Calculated properties

* Ca$_{2}$MnO$_{4}$ (dicalcium manganate) [I4/mmm]: HSE06 (remark: not the ground state) calculated electronic band gap 1.37 eV
* Sn3Cu2AgS8 [R-3m], on the lattice of Ti3Cu2AgS8: PBEsol calculated electronic band gap 0.00 eV
* double perovskite Cs$_{2}$NaYbCl$_{6}$, (001) in-plane biaxial strain of +2.4%, no out-of-plane cell relaxation: rSCAN (remark: 4f levels left out) calculated electronic band gap 5.93 eV [experiment: Cs2NaYbCl6 (Fm-3m): optical gap 4.12 eV (nanostructure, UV-vis absorption)]
* Zr$_{3}$Pt$_{4}$Ge$_{4}$ [Immm]: HSE06 calculated electronic band gap 0.00 eV
* K2InSbI6 [R3]: HSE06 calculated electronic band gap 1.37 eV
* Ni$_{3}$CuAl$_{2}$ [P3m1], biaxially strained by -1.2% in the (11-20) plane: LDA calculated electronic band gap 0.00 eV
* Ca2ZrTiO6 [P4/mmm]: GW (G0W0@r2SCAN) calculated electronic band gap 3.59 eV
* Mo3W3Sn2 [R-3]: HSE06 calculated electronic band gap 0.00 eV
* RbFeO$_{6}$I [P312], pressure: 20 GPa: HSE06 calculated electronic band gap 3.37 eV
* tetragonal Zn4CuCaBaGe3 [P-4m2], +1.5% biaxial strain in the (001) plane: HSE06 calculated electronic band gap 0.00 eV
* C13H9BrN2O2S [P21/c]: optB86b-vdW calculated electronic band gap 1.74 eV
* Cu2BiScSe4 [Fmm2]: PBEsol calculated electronic band gap 0.69 eV
* VMo2PtTe8 [P2/m]: rev-vdW-DF2+SOC calculated electronic band gap 0.00 eV
* Ca$_{3}$Bi$_{2}$ (tricalcium dibismuthide) [R-3c], at the lattice parameters of Sr$_{3}$Bi$_{2}$: HSE06 calculated electronic band gap 0.88 eV
* C$_{2}$H$_{6}$N$_{10}$S$_{2}$ [P-1], (001) in-plane biaxial strain of +1%, no out-of-plane cell relaxation: r2SCAN+D3(BJ) calculated electronic band gap 2.52 eV
* SrRu2S6 [P-31m]: r2SCANh calculated electronic band gap 0.45 eV